Simulation summary

At the PBE level, CsCNO (0 0 1) (Pnma) (11.2 Å slab) shows an ionization energy of 5.66 eV. At the LDA level, Pt_Cu in Ag-Cu-Al compound AgCuAl6 (P4/mmm) (substituted fraction x = 1/4) shows a density of states within about 0.4 eV of the Fermi level of 0.354 states/eV per atom. At the PBEsol level, the (110) surface of InN (F-43m) (3.5 Å film) shows a surface energy of 1.22 J/m². According to LDA, a two-dimensional crystal of SnHgSeTe (R3m) (thickness of 2 layers) has a density of states within about 0.2 eV of the Fermi level of 0.161 states/eV per atom. At the PBE level, Pd_Cu in Ti-Cu-Al compound TiCuAl4 (I-4m2) (substituted fraction x = 1/4) shows a lattice constant a of 3.942 Å, a lattice constant c of 23.55 Å, a mean distance from the doped site to its 12 nearest neighbours of 2.796 Å and a change in volume per atom of 0.477 %. At the PBE+D3 level, InAl2GaAsPSb2 (Cm) shows a calculated band gap of 0.48 eV. At the MACE-MPA-0 (machine-learned potential) level, V_O× in cadmium oxide CdO (Fm-3m) (32-atom supercell, Cd-rich conditions) shows a formation energy of 0.89 eV. At the LDA level, In_Sn in tin fluoride SnF4 (I4/mmm) (substituted fraction x = 1/5) shows a net spin moment of the cell of 1 μB and a largest spin moment on one atom of 0.249 μB. At the PBEsol level, the (10-10) surface of Cd5MgS5Se (P31m) (12.4 Å film) shows an ionization energy of 6.11 eV. At the HSE06@PBE level, a two-dimensional crystal of W3S4Se2 (Cm) (1L) shows a calculated smallest direct gap of 2.437 eV. At the PBE level, In4AlP2As3 (1 0 0) (C2) (18.7 Å slab) shows an ionization energy of 4.30 eV. According to LDA, the (111) surface of PdPt3 (Pm-3m) (4.6 Å film) has a work function of 5.89 eV. At the vdW-DF-cx level, Ga_Ni× in Mg-Ni-Ga compound Mg2Ni3Ga (R-3m) (24-atom supercell, elemental reference states) (remark: doubtful: it includes the strain energy of another functional's geometry) shows a formation energy of 0.04 eV. At the rev-vdW-DF2 level, a two-dimensional crystal of CoSO (P3m1) (thickness of 2 layers) shows a density of states within about 0.2 eV of the Fermi level of 1.158 states/eV per atom. At the LDA level, tetragonal LaC2 (0 0 1) (16.3 Å slab) shows a surface energy of 1.08 J/m². According to r2SCAN+D3(BJ), Al2InP2As (Cm) (remark: doubtful: it includes the strain energy of another functional's geometry) has an energy of mixing from In3P2As and Al3P2As in the Cm structure of 13.56 meV/atom. According to WC, B2 GaCo (1 1 0) (Pm-3m) (8.2 Å slab) has a density of states within about 0.2 eV of the Fermi level of 0.799 states/eV per atom. At the PBE level, Ru_Co in molybdenum cobalt silicide MoCoSi (F-43m) (25% Ru-doped) (remark: doubtful) shows a density of states within about 0.4 eV of the Fermi level of 0.827 states/eV per atom. At the PBEsol level, a (1 0 0) slab of tin phosphide SnP (I4mm) (9.5 Å slab) shows a mean distance to the nearest neighbour of 2.600 Å, a distance between the film's outermost nuclei of 7.527 Å and a shortest distance between two atoms of 2.580 Å. At the PBE level, a (1 0 0) slab of indium copper oxide In3Cu5O4 (P2) (9.0 Å slab) shows a surface energy of 0.30 J/m². According to optB88-vdW, a two-dimensional crystal of niobium selenide NbSe2 (R-3m) (thickness of 3 layers) has a density of states within about 0.2 eV of the Fermi level of 0.683 states/eV per atom. According to r2SCAN+rVV10, H2FeO2 (P-3m1) has a volume of 8.0 Å³ per atom. As measured, H2FeO2 (Cmcm) has a volume of 7.45 Å³/atom (diffraction). At the r2SCAN level, the yttrium scandium indium nitride YScInN3 (P3m1) (remark: doubtful) shows a hole mass (harmonic mean over directions) of 0.437 m_e. At the PBEsol level, a neutral Cd-on-Se antisite in Cd3S2Se (P3m1) (24-atom cell) shows a mean outward shift of the defect site's first shell of neighbours of 0.129 Å and a largest shift of a host atom of 0.378 Å. According to PBE, the (110) surface of Cu (Fm-3m) (3.8 Å film) (remark: doubtful: it includes the strain energy of another functional's geometry) has a surface energy of 1.52 J/m². Experiment gives Cu (Fm-3m) a mean surface energy of 1.7 J/m² (approximate, solid-vapour). According to MACE-MPA-0 (machine-learned potential), fluorite-type CoSi2 has a volume of 13.0 Å³ per atom. Experiment gives it a volume of 12.87 Å³/atom (diffraction). According to LDA, In3PAs2 (0 1 0) (Imm2) (6.3 Å slab) has a surface energy of 0.70 J/m². According to PBE+D3, the (11-20) surface of GaAlO3 (R3c) (7.3 Å film) has an electron affinity of 4.73 eV. At the PBE level, rutile VO2 (1 0 0) (4.5 Å slab) (remark: doubtful: it includes the strain energy of another functional's geometry) shows a surface energy of 0.73 J/m². According to LDA, a (1 1 0) slab of Co-Pd-Ni compound Co2PdNi2 (I4mm) (7.1 Å slab) has a surface energy of 2.58 J/m². According to HSE06, InGa2PAs2 (11-20) (P3m1) (8.1 Å slab) has an ionization energy of 5.49 eV. According to PBEsol, a (0 1 0) slab of cesium potassium rubidium sulfide Cs2KRbS6 (Cm) (11.4 Å slab) has an electron affinity of 3.03 eV.